Calculated properties

Crystal	Space group	Theory	Remark	Formation energy per atom [eV per atom]	expt.
TaCoAgAl	F-43m	LDA	-	-0.04	-
AsGa6N3P2	Pmm2	MS-PBEl	-	-0.15	-
Cu4InLa	Cmmm	WC	doubtful: it includes the strain energy of another functional's geometry	-0.16	-
C3Pb3Si2	Fmm2	MACE-MPA-0 (machine-learned potential)	doubtful: it relaxed to a cell whose proportions differ from the given one's by over 8%	0.64	-
As3Cs4In4P	P1	r²SCAN	-	-0.57	-
CdCu3O4	Pm-3n	r²SCAN	-	-0.83	-
SrBiFeNbO6	R3	r²SCAN	-	-2.31	-
Ag2Sn2Sr	Pmmn	r²SCAN	-	-0.36	-
CoRu2W	Pmm2	r²SCAN	-	0.05	-
MgMn2C	R3m	r2SCAN+rVV10	-	-0.06	-
Al2BNP2	Cm	r²SCAN	-	-0.69	-
In2BiS	P4/mmm	GAM	-	0.06	-
cobalt niobate	P4_2/mnm	PBEsol	-	-2.25	-
Heusler Co2MnSi	-	HSE06	doubtful: it includes the strain energy of another functional's geometry	-0.41	formation enthalpy -169.6 kJ/mol, or -0.4394 eV/atom (powder, 298 K, high-temperature direct synthesis calorimetry)
OS2Sc2	P4/nmm	HSE06+D3(BJ)	-	-2.74	-
Ru6CoAg	Pm-3	GAM	doubtful: it includes the strain energy of another functional's geometry	0.57	-
CaHfNaNbO6	F-43m	r²SCAN	-	-3.19	-
Ta5Sb	P2/m	WC	doubtful: it includes the strain energy of another functional's geometry	-0.04	-
Co2IrTa	Amm2	SOGGA	doubtful: it includes the strain energy of another functional's geometry	-0.38	-
PbSn2ZnSe4	P4mm	PET-MAD-S 1.6 (machine-learned potential)	-	-0.45	-
Si2SnTi5	I4/mcm	HSE06	doubtful: it includes the strain energy of another functional's geometry	-0.64	-
Al4LuNb2	I4/mmm	HSE06	doubtful: it includes the strain energy of another functional's geometry	-0.49	-
D019 V3Sn	P63/mmc	r2SCAN+rVV10	-	-0.09	V3Sn (cubic, Pm-3n): formation enthalpy -66.9 kJ/mol, or -0.173 eV/atom (298 K)
Al2SSe	P2/m	HSE06	doubtful: it includes the strain energy of another functional's geometry	-0.85	-
Co2TaTi5	P-4m2	r²SCAN	-	-0.07	-
HgS2Se3Zn4	R3m	PBEsol	-	-0.59	-
InSbTe2	Fd-3m	r²SCAN	-	-0.20	-
titanium diselenide	R-3m	rev-vdW-DF2	-	-1.14	-
CoLi4S7Sn2	C2	WC	doubtful: it includes the strain energy of another functional's geometry	-0.79	-
Hf2Ni3Cu3	R32	HSE06	doubtful: it includes the strain energy of another functional's geometry	-0.32	-
Sc6Ru3Au2	Immm	r²SCAN	-	-0.64	-
Na2PdSe2	Cmc2_1	PBEsol	-	-0.80	-